TaMnNiRh (I-4m2)
functional: HSE06
remark: doubtful: it relaxed to a cell whose proportions differ from the given one's by over 8%
DOS within ~0.4 eV of E_F: 0.317 states/eV per atom
largest local magnetic moment (spin contribution): 4.260 μB

TaTi3Bi2P2 (P3m1)
functional: LDA
atomic volume: 18.0 Å³/atom

Ti2Si2MoC5 (P3m1), P3m1 configuration, 25% heteroatomic pairs
functional: LDA
calculated E_gap: 0.00 eV

ilmenite NiTiO3 (R-3)
functional: WC
remark: not the ground state
largest local magnetic moment (spin contribution): 1.514 μB
expt.: ordered moment 2.25 μB (powder, for Ni, neutron diffraction)

V2MoTiN4 (P-6m2)
functional: HSE06
K_0: 352 GPa

Ag3Al5 (Pmmm)
functional: HSE06
remark: doubtful: it includes the strain energy of another functional's geometry
heat of formation: 0.05 eV/atom

Hf4Ni3Au (Pm)
functional: SevenNet-l3i5 (machine-learned potential)
isotropic shear modulus μ (Hill approximation): 24.44 GPa
Hill Young's modulus E_H: 69.25 GPa
VRH Poisson's ratio: 0.417
polycrystalline longitudinal sound velocity: 3.625 km/s
polycrystalline shear wave velocity: 1.370 km/s
Debye temperature from elastic constants: 178.8 K

MnCo2Al (Fm-3m)
functional: PBEsol
Debye temperature from elastic constants: 575.5 K

Ir2ZnAl (Pm-3m)
functional: r2SCAN
ρ: 14.68 g/cc
mean nearest-neighbour distance: 2.584 Å
unit cell dimension a: 5.998 Å

Rb2TiClBr5 (I4mm)
functional: PET-OMAD-S (machine-learned potential)
remark: without LO-TO splitting
ω_max(Γ): 319 cm-1

B11 TiAu (P4/nmm)
functional: PBEsol
DOS within ~0.2 eV of E_F: 0.512 states/eV per atom
average Fermi velocity: 4.016 10⁵ m/s

Sc2CoVO6 (R3)
functional: r2SCAN+rVV10
largest local magnetic moment (spin contribution): 2.534 μB

low-temperature orthorhombic lanthanum cuprate, under uniaxial strain of +3% in the [010] direction
functional: r2SCAN
first-shell O bond distance (max.): 2.721 Å
average strain perpendicular to the loading direction: -0.962 %

RuCo4Ni5 (P3m1)
functional: PBEsol+DMFT
largest local d moment surviving at long times in the paramagnet: 1.021 μB
largest instantaneous d-electron local moment: 1.688 μB
mass enhancement m*/m: 2.190

In4Al3Sb7 (R3m), R3m configuration, 14% heteroatomic pairs
functional: HSE06
ρ: 5.076 g/cc
mean nearest-neighbour distance: 2.738 Å
unit cell dimension a: 4.514 Å
lattice parameter c: 77.46 Å

Sc5Ag4Al (P4/mmm), +1.5% biaxial (100) strain at constant perpendicular cell length
functional: HSE06
DOS within ~0.2 eV of E_F: 0.541 states/eV per atom
E_strained − E_unstrained: 4.845 meV/atom
avg. in-plane stress (+ = tension): 2.558 GPa